With PBEsol, we obtain for the (100) surface plane of Al₅PAs₄ [I4̄m2, tetragonal] (film thickness 4.0 Å) an ionisation energy of 5.65 eV. With PBE+D3(BJ), we obtain for the (0001) surface plane of rh-In₂O₃ (film thickness 12.3 Å) an ionisation energy of 6.14 eV. In the lab, In2O3 (Ia-3) shows an ionisation energy of 8.15 eV. Calculations on the (110) surface of zinc-blende ZnSe [F-43m] (10.0 Å film) with SCAN yield an ionisation energy of 5.92 eV. As measured, the (110) surface of ZnSe (F-43m) has an ionisation energy of 6.82 eV ((110) face). With WC, we obtain for the (110) surface plane of zinc-blende AlP (film thickness 7.8 Å) an ionisation energy of 5.76 eV. With PBE, we obtain for the (110) surface plane of zinc-blende GaP [F4̄3m, cubic] (film thickness 5.8 Å) an ionisation energy of 5.42 eV. In the lab, the (110) surface of GaP (F-43m) shows an ionisation energy of 6.01 eV ((110) face). Calculations on the (110) surface plane of tetragonal VLaO₄ [I4₁/amd, tetragonal] (film thickness 7.9 Å) with PBEsol yield an ionisation energy of 7.18 eV. With rev-vdW-DF2, we obtain for the (100) surface plane of SiGe [Iba2, orthorhombic] (hydrogen-terminated film, 6.8 Å thick) an ionisation energy of 4.39 eV. With PBEsol, we obtain for the (112̄0) surface plane of wurtzite GaSb (film thickness 8.6 Å) an ionisation energy of 4.80 eV. Experimentally, GaSb (F-43m) has an ionisation energy of 4.76 eV. Calculations on the (001) surface plane of α-cristobalite SiO₂ (film thickness 8.8 Å) with PBE yield an ionisation energy of 8.05 eV. When SiO2 (amorphous) is measured, the ionisation energy is 9.4 eV. Calculations on the (110) surface plane of TiZrO₄ [Pmc2₁, orthorhombic] (film thickness 10.7 Å) with PBEsol yield an ionisation energy of 7.37 eV. With PBE0@PBE, we obtain for the (11-20) surface of InAl2Sb3 [P3m1] (9.0 Å film) an ionisation energy of 5.44 eV. Calculations on the (100) surface plane of GeSc₂Se₂Te₂ [Imm2, orthorhombic] (film thickness 8.4 Å) with HSEsol yield an ionisation energy of 4.81 eV.